Calculated properties

rhombohedral Pb2ScBiO6 in R-3, +1.5% uniaxial strain along [0001] | optPBE-vdW | electron effective mass 0.55 electron masses
trigonal In4NPBi2 in P3m1 | GGA-PBEsol | density of states within about 0.2 eV of the Fermi level 0.406 states/eV per atom
trigonal MnNiS2O8 in P-3m1 | HSE12s | bulk modulus 103 GPa
cubic Fe13Ge3 in Pm-3m, +1.5% uniaxial strain along [110], other dimensions held | HSEsol | magnetic moment 2.3 μB per atom
monoclinic Cu2SiS3, +1.8% shear strain between [100] and [010] | r2SCAN+D3(BJ)-ATM | calculated smallest direct gap 1.682 eV; vs measured: unstrained Cu2SiS3 (Cc): band gap 2.56 eV (powder)
monoclinic C2H6Hg in P21/c | AM05 | calculated smallest direct gap 4.157 eV
hexagonal Pd3Sn in P63/mmc | r²SCAN | volume 16 Å³ per atom; vs measured: Pd3Sn (Pm-3m): volume 15.71 Å³/atom (diffraction)
orthorhombic hafnium disulfide in Pca21 | GGA-PBEsol | volume 19 Å³ per atom
cubic Ba2GaTaO6 in Fm-3m | PET-MAD-S 1.6 (machine-learned potential) | shear modulus (Hill average) 96.98 GPa | Young's modulus (Hill average) 243.2 GPa | elastic constant C11 260.1 GPa | elastic constant C12 116.8 GPa | elastic constant C44 118.8 GPa | Poisson's ratio (Hill average) 0.254
orthorhombic MoNi3 in Pmmn, +2.4% biaxial strain in the (001) plane, other dimensions held | r²SCAN | density of states within about 0.2 eV of the Fermi level 0.806 states/eV per atom | energy relative to the unstrained cell 22.55 meV/atom | mean in-plane stress, positive in tension 12.26 GPa
trigonal CaSbAsO6 in P312 | GGA-PBEsol | hole mass (harmonic mean over directions) 3.484 m_e
rhombohedral ZrIrNiSn in R3m, +2.4% uniaxial strain along [11-20] | LDA | density of states within about 0.2 eV of the Fermi level 0.782 states/eV per atom | mean Fermi velocity 3.001 10⁵ m/s